{"formula": "Cu2V2O7", "sg": "Fdd2", "experimental value": "band gap 2.13 eV (powder, diffuse reflectance)", "xc": "HSE06", "remark": "not the ground state", "calculated band gap Eg [eV]": 3.1}
{"formula": "intermetallic Sr2Pd2Zn3", "sg": "C2/m", "case": "(110)-oriented surface, 11.4 Å film", "xc": "HSEsol", "remark": "doubtful: it includes the strain energy of another functional's geometry", "surface energy γ [J/m^2]": 1.1}
{"formula": "intermetallic Pd3NiGa4", "sg": "R3", "xc": "PET-OMat-S (machine-learned potential)", "polycrystalline shear modulus in the Voigt-Reuss-Hill approximation [GPa]": 52.69, "isotropic Young's modulus in the Voigt–Reuss–Hill (VRH) scheme [GPa]": 139.5, "elastic stiffness c11 [GPa]": 206.0, "elastic stiffness c12 [GPa]": 101.1, "elastic stiffness c13 [GPa]": 92.68, "elastic stiffness c33 [GPa]": 202.0}
{"formula": "aluminum gallium titanium oxide (Al3GaTi2O10)", "sg": "Cm", "xc": "r²SCAN", "mean separation ⟨d⟩ between aluminum and its 6 closest neighbors [Å]": 1.922, "mean separation ⟨d⟩ between gallium and its 6 closest neighbors [Å]": 1.993}
{"formula": "intermetallic SrNbIr", "sg": "P4/nmm", "case": "Hf replacing Nb (Hf_Nb), 1 in 8", "xc": "r2SCAN+SOC", "density of electronic states g(E) within roughly 0.4 eV on either side of the Fermi level [states/eV per atom]": 0.769}
{"formula": "WMo2ReS8", "sg": "Cm", "case": "sheet, 1 layer", "xc": "rev-vdW-DF2", "work function [eV]": 4.3}
{"formula": "VNb4O12", "sg": "P1", "case": "Ti substituting for Nb (site 2 of 4), 1 in 8", "xc": "PBE0-1/3", "calculated largest eigenvalue gap in the neighborhood of the Fermi level [eV]": 4.572, "calculated ε(lowest unoccupied) − ε(highest occupied) [eV]": 4.572, "net spin magnetization integrated over the cell [μB]": 1, "largest single-site spin moment (m_max) [μB]": 0.818}
{"formula": "strontium calcium nitride (SrCa2N2)", "sg": "P-3m1", "case": "Si replacing N (Si_N), 1 in 12", "xc": "PBEsol", "net spin magnetization integrated over the cell [μB]": 1, "largest single-site spin moment (m_max) [μB]": 0.385}
{"formula": "ZrPd6Au2", "sg": "C2/m", "xc": "SevenNet-0 (machine-learned potential)", "heat of formation [eV per atom]": -0.4}
{"formula": "titanium ruthenium silicide (Ti2RuSi2)", "sg": "P4/mbm", "xc": "vdW-DF-cx", "density of electronic states g(E) within roughly 0.4 eV on either side of the Fermi level [states/eV per atom]": 0.675}
{"formula": "Ga3NPAs", "sg": "P3m1", "case": "neutral As self-interstitial (As_i), 36-atom cell, from the pure elements", "xc": "PBEsol", "remark": "doubtful: the cells may differ in a second way, such as a distortion that only some of them made, so their differences needn't come from the stated change", "defect formation enthalpy ΔHf [eV]": -0.1}
{"formula": "monoclinic barium orthotitanate", "case": "Bi replacing Ba (Bi_Ba) (8-fold site), 1 in 8", "xc": "HSE06", "calculated largest eigenvalue gap in the neighborhood of the Fermi level [eV]": 2.332, "calculated ε(lowest unoccupied) − ε(highest occupied) [eV]": 1.788, "net spin magnetization integrated over the cell [μB]": 1, "largest single-site spin moment (m_max) [μB]": 0.185}
{"formula": "TiNa2TeO6", "sg": "R-3", "case": "(11-20)-oriented surface, 10.8 Å film", "xc": "HSE06", "calculated smallest valence-to-conduction band gap at the same k-point [eV]": 3.806}
{"formula": "zinc metasilicate", "sg": "Ibam", "xc": "PBEsol", "a-axis length [Å]": 9.353, "b-axis length [Å]": 10.91, "unit cell dimension c [Å]": 5.488}
{"formula": "ZrSnS3Se", "sg": "Imm2", "case": "Nb substituting for Sn, 1 in 4", "xc": "LAK", "remark": "doubtful: it includes the strain energy of another functional's geometry", "ΔE_sub [eV]": -2.1}
{"formula": "intermetallic La6Pd12PtZn4", "sg": "Amm2", "case": "middle pair", "xc": "r²SCAN", "density of electronic states g(E) within roughly 0.4 eV on either side of the Fermi level [states/eV per atom]": 0.382, "pair interaction energy (negative = attractive) [eV]": 0.603}
{"formula": "intermetallic Au2CuSn", "sg": "R3m", "case": "Zn replacing Au (Zn_Au) (11-fold site), 12.5% Zn", "xc": "PBEsol", "density of electronic states g(E) within roughly 0.4 eV on either side of the Fermi level [states/eV per atom]": 0.345}
{"formula": "intermetallic IrRhZnAl", "sg": "F-43m", "xc": "r2SCAN+rVV10", "density of electronic states g(E) within roughly 0.4 eV on either side of the Fermi level [states/eV per atom]": 0.266}
{"formula": "lead tin telluride (Pb5SnTe6)", "sg": "C2/m", "case": "(010)-oriented surface, 13.6 Å film", "xc": "WC", "valence band maximum below the vacuum level [eV]": 4.4}
{"formula": "intermetallic La3RhAl3Sn2", "sg": "P31m", "xc": "HISS", "density of electronic states g(E) within roughly 0.4 eV on either side of the Fermi level [states/eV per atom]": 0.289}
{"formula": "BaLi2SiTe4", "sg": "I-42m", "xc": "PBEsol", "elastic stiffness c13 [GPa]": 18.69, "elastic stiffness c33 [GPa]": 35.07, "elastic stiffness c44 [GPa]": 13.68, "Poisson's ratio (Hill)": 0.287, "polycrystalline P-wave velocity [km s⁻¹]": 3.176, "transverse wave speed cT in a polycrystalline solid [km s⁻¹]": 1.736}
{"formula": "Zr5Ti3N8", "sg": "P2/m", "xc": "LDA", "density of electronic states g(E) within roughly 0.4 eV on either side of the Fermi level [states/eV per atom]": 0.377}
{"formula": "intermetallic Ca2Au2Al", "sg": "C2/c", "case": "(100)-oriented surface, 19.7 Å film", "xc": "r²SCAN", "mean NN distance [Å]": 2.779, "film thickness (nucleus to nucleus) [Å]": 18.18, "shortest nearest-neighbor distance [Å]": 2.584}
{"formula": "MgZn2Te3", "sg": "Cmc21", "xc": "PET-OMat-S (machine-learned potential)", "heat of formation [eV per atom]": -0.6}